Computed values

Task: estimate the r²SCAN result for SrC2 in Cmce.
Answer: phonon frequency ω of the strongest Raman-active mode with ω > 50 cm⁻¹ 1905 cm-1, absolute Raman efficiency of the dominant line at wavenumbers greater than 50 cm⁻¹ 609.8 10⁻⁹ per cm and steradian, combined scattering efficiency of all Raman peaks above 50 cm⁻¹ (longitudinal optical phonons omitted) 1124.9 10⁻⁹ per cm and steradian, fraction of the total integrated Raman intensity in the strongest peak 54 % and highest Γ-point phonon frequency without LO–TO splitting 1907 cm-1
As measured, SrC2 (I4/mmm) has a highest zone-centre phonon of 1850 cm⁻¹ (powder).